First-principles data

crystal	symmetry	system	theory	result	lab value
beta-HgS	#216	-	GGA-PBEsol	G_Hill 15.52 GPa; Hill-averaged Young's modulus 42.87 GPa; elastic stiffness constant C11 70.78 GPa; elastic stiffness constant C12 54.65 GPa; elastic stiffness constant C44 24.02 GPa; Poisson's ratio from the Hill-averaged bulk and shear moduli 0.381	C11 = 81.3 GPa (β, 300 K), C12 = 62.2 GPa (β, 300 K), C44 = 26.4 GPa (cubic)
GeSiO4	P21	-	PET-OMat-S+D3(BJ) (machine-learned potential)	average volume per atom 14 Å³ per atom	-
PtCoNi₂Si₄	#6	-	GGA-PBEsol	density of states N(E) averaged over approximately EF ± 0.2 eV 0.276 states/eV per atom	-
MnO₂	#102	under an applied pressure of 12 GPa	r²SCAN+rVV10	hole effective mass (harmonic mean over directions) 1.645 m_0; maximum spin magnetic moment on a single atom 2.652 Bohr magnetons	MnO2 (rutile, P42/mnm) at ambient pressure: ordered moment = 2.34 μB (for Mn, neutron scattering)